Computed values

Q: What does MACE-MPA-0 (machine-learned potential) give for MoCo2 in #194?
A: The V/N is 12.1 Å³ per atom.

Q: What does PET-OMat-S (machine-learned potential) give for LaYRu2Pb2Si2 in #2?
A: The V/N is 22.0 Å³ per atom.

Task: estimate the DFT (r2SCAN) result for Ga4Al2PSb5 in #8.
Answer: V/N 27.6 Å³ per atom

Q: What does r2SCAN+D3(BJ)-ATM give for Ta2Ru5As in #55?
A: The V/N is 14.5 Å³ per atom.

Q: What does SevenNet-0 (machine-learned potential) give for PbSnS2 in #123?
A: The V/N is 26.0 Å³ per atom.

Task: estimate the OFR2 result for Yb2Pd5Pt in #139.
Answer: V/N 16.0 Å³ per atom

Task: estimate the SevenNet-l3i5 (machine-learned potential) result for V3Rh7 in C2/m (remark: doubtful: it relaxed to a cell whose proportions differ from the given one's by over 8%).
Answer: V/N 14.0 Å³ per atom

Task: estimate the MACE-MPA-0 (machine-learned potential) result for Li2ZrO3 in #65.
Answer: V/N 11.2 Å³ per atom

Q: What does MACE-MPA-0 (machine-learned potential) give for ErPdBi in F-43m?
A: The V/N is 24.8 Å³ per atom.

Task: estimate the MEAM (force field) result for Co6Pd in #139.
Answer: V/N 11.6 Å³ per atom

Task: estimate the DFT (PBEsol) result for Ti4C3O in #221.
Answer: V/N 9.8 Å³ per atom

Q: What does DFT (PBEsol) give for Pd3CuZn in #63?
A: The V/N is 13.6 Å³ per atom.

Task: estimate the rev-vdW-DF2 result for RuAg2S2F4 in #12.
Answer: V/N 15.0 Å³ per atom

Q: What does DFT (PBEsol) give for PbCrO4 in #88?
A: The V/N is 13.7 Å³ per atom.
Experiment gives PbCrO4 (P21/c) a volume of 14.62 Å³/atom (diffraction).

Task: estimate the PET-OMat-S (machine-learned potential) result for Ni5In2Sn in #65.
Answer: V/N 14.4 Å³ per atom

Task: estimate the rev-vdW-DF2 result for rock-salt SrPo.
Answer: V/N 40.2 Å³ per atom
In experiments on it, the volume is 39.23 Å³/atom (diffraction).

Task: estimate the SevenNet-0 (machine-learned potential) result for Ti3WCo2 in #123.
Answer: V/N 14.2 Å³ per atom

Q: What does hybrid DFT (HSE06) give for K2Sn4SeS7 in #1?
A: The V/N is 30.9 Å³ per atom.

Task: estimate the DFT (r2SCAN) result for MnPt7Ge2 in #139.
Answer: V/N 16.0 Å³ per atom

Task: estimate the DFT (PBEsol) result for Ba5Mg in #12.
Answer: V/N 51.4 Å³ per atom

Q: What does DFT (r2SCAN) give for Pt3S2O2 in #208?
A: The V/N is 16.4 Å³ per atom.

Q: What does DFT (PBEsol) give for Sn2GeSe3 in #156?
A: The V/N is 24.7 Å³ per atom.

Task: estimate the r2SCAN+D4 result for Au4Cu in I4/mmm.
Answer: V/N 16.2 Å³ per atom

Task: estimate the MACE-MPA-0 (machine-learned potential) result for HfTi3Cr2Ir2 in #107.
Answer: V/N 15.0 Å³ per atom